## tetragonal TiHfSi (I4/mmm)
HSE03 results
density of states within about 0.2 eV of the Fermi level: 0.749 states/eV per atom

## rock salt thallium monobromide
r2SCAN results
volume: 37 Å³ per atom
measured: TlBr (Pm-3m): volume 31.52 Å³/atom (diffraction)

## CrB-type CoY
MS-PBEl results
calculated band gap: 0.0 eV

## Hf4GeSi (I422)
r2SCAN+rVV10 results
formation energy: -0.8 eV per atom